PET-OMat-S (machine-learned potential) gives IrCo2Ag [P4/mmm] (remark: without LO-TO splitting) a top zone-centre optical mode of 221 cm-1. DFT (PBEsol) gives orthorhombic YSc2Ga2N5 [Immm, orthorhombic] an average electron effective mass of 0.35 mₑ. SevenNet-l3i5 (machine-learned potential) predicts that tetragonal PbS2 [I4/mcm, tetragonal] ((100) biaxial strain, ε = +0.5%) has a total energy per atom referenced to zero strain of 0.194 meV per atom and a ⟨σ∥⟩ (tension positive) of 0.253 GPa. PET-OMAD-S (machine-learned potential) gives WPdGe [P4/nmm] a cell volume per atom of 15.7 Å3/atom. DFT (PBE) gives monoclinic RuMn3O8 [Pm, monoclinic] (+1.6% uniaxial strain parallel to [100]) (remark: not the ground state; doubtful) a cell volume per atom of 10.8 Å3/atom. GLLB-SC gives K2PbSnBr6 [P4/m] (at 4 GPa) a calculated band gap of 1.03 eV. PBEsol0 predicts that cubic perovskite PbTiO3 has a calculated band gap of 3.37 eV. PET-MAD-S 1.6 (machine-learned potential) gives InGa2AlP4 [Cm] (-2% biaxial strain in the (010) plane) a total energy per atom referenced to zero strain of 8.915 meV per atom and a ⟨σ∥⟩ (tension positive) of -3.363 GPa. DFT (PBEsol) predicts that rhombohedral InGaPSb [R3m, rhombohedral] has a lattice constant a of 4.214 angstrom, a cell length c of 21.12 angstrom, a ρ of 5.172 g/cc and an average nearest-neighbor distance ⟨dNN⟩ of 2.552 angstrom. DFT (PBE) predicts that monoclinic Nb2CoInS2 [Pm, monoclinic] has a smallest first-neighbour distance of indium of 2.570 angstrom and a distance from In to its farthest first-shell neighbor of 2.925 angstrom. r2SCAN meta-GGA predicts that BeAl [P-6m2] has a cell volume per atom of 12.6 Å3/atom. GFN1-xTB (tight binding) gives InAs (under 4 GPa) a cell volume per atom of 26.4 Å3/atom. Measurements on InAs (F-43m) at ambient pressure find a volume of 27.79 Å³/atom (diffraction).